First-principles data

compound  space group  case  experiment  theory  remark  result
cotunnite (PbCl2)  Pnma  -  static permittivity = 33.5 (293 K, at 500 kHz)  DFT (PBEsol)  -  static relative permittivity 29
Sr2ZrPbO6  Amm2  -  -  PBEsol0  -  calculated energy band gap 2.6 eV
PdTe2  P-3m1  -  volume = 23.90 Å³/atom (113 K, diffraction)  DFT (PBEsol)  -  V/N 24 A^3/atom
NiFeRu2  C2/m, #12  -  -  MACE-MPA-0 (machine-learned potential)  -  lowest optical phonon frequency at Γ (imaginary shown as negative) 99.20 cm⁻¹
WTaN2  P3m1, #156  -  -  PET-OMAD-S (machine-learned potential)  -  ΔEf -0.5 eV per atom
ordered AlP0.5As0.5  R3m, #160  +2.4% equibiaxial strain in (0001), other strain components zero  -  PET-OMat-S+D3(BJ) (machine-learned potential)  -  elastic strain energy 14.63 meV/atom; mean in-plane normal stress in the tension-positive convention 4.299 GPa
AlGa2Sb3  I-4m2, #119  -  -  HSE06@PBE  -  calculated energy band gap 1.0 eV
TiSnPb2O6  Pmm2, #25  -  -  DFT (r2SCAN)  doubtful  hole effective mass (harmonic mean over directions) 0.689 m₀
LuSi2TaO8  I-4m2, #119  -  -  LAK  doubtful  hole effective mass (harmonic mean over directions) 2.532 m₀
GaInS3  C2/m, #12  -  -  DFT (PBEsol)  without LO-TO splitting  top zone-centre optical mode 358 cm⁻¹
FeRhGe  P-62m  +2.25% shear strain between [11-20] and [1-100]  -  LAK  -  calculated energy band gap 0.0 eV
ordered Sc0.5Al0.5N  P-6m2, #187  -  -  DFT (PBEsol)  -  hole effective mass (harmonic mean over directions) 0.383 m₀
Al6PAs3Sb2  Pmm2, #25  -  -  HSE06@PBE  -  calculated energy band gap 1.5 eV
NiK3F5  P4/mbm, #127  -  -  PBE+U  -  V/N 18 A^3/atom
Pd5Sr  P6/mmm, #191  -  -  vdW-DF-cx  doubtful: it includes the strain energy of another functional's geometry  ΔEf -0.3 eV per atom
alpha-quartz SiO2  P3221  at 4.5 GPa  SiO2 (amorphous): electron mass = 0.5 m_e (film, tunnelling effective mass, thermally grown thin oxide, Fowler-Nordheim tunnelling)  DFT (PBE)  -  conduction-band effective mass 0.48 m₀
ordered RbCl0.5Br0.5  P4/mmm, #123  under biaxial strain of +1.5% in the (001) plane  -  DFT (PBE)  -  calculated lowest direct band-gap energy E_dir 4.135 eV
ZrSnSe4  -  sheet, +0.8% biaxial strain in its plane  -  DFT (PBEsol)  -  DOS near EF (about ±0.2 eV) 0.204 states/eV per atom; elastic strain energy 1.045 meV/atom; avg. in-plane σ2D (tension > 0) 0.539 N/m
ordered In0.75Ga0.25P  P-43m, #215  -  In0.75Ga0.25P (P63mc): band gap = 1.6 eV (nanostructure, 10 K, photoluminescence assigned to band-to-band emission)  PBE0@PBE  -  calculated energy band gap 2.3 eV
ordered GaAs0.25Sb0.75  Amm2, #38  Amm2 ordering, 42% unlike pairs  -  MACE-MPA-0 (machine-learned potential)  -  relative energy vs. Pmm2 ordering 3.967 meV/atom
Li2BiVO6  R3  -  -  PET-MAD-S 1.6+D3(BJ) (machine-learned potential)  -  compression modulus 115 GPa
indium monosulfide  -  2D slab, uniaxial ε = -1.2% along the shortest lattice translation  -  DFT (PBEsol)  -  mean nearest-neighbour distance 2.512 Å; out-of-plane distance between the outermost atoms 5.171 Å; shortest S nearest-neighbour distance 2.512 Å; longest center-to-vertex distance in the S coordination polyhedron 2.517 Å; in-plane lateral strain 0.386 %
ZnAg2Li4Ge  R3m, #160  -  -  revTPSS  -  DOS near EF (about ±0.2 eV) 0.256 states/eV per atom
GaSc3O6  R3, #146  under 5 GPa  -  DFT (PBEsol)  -  calculated lowest direct band-gap energy E_dir 4.285 eV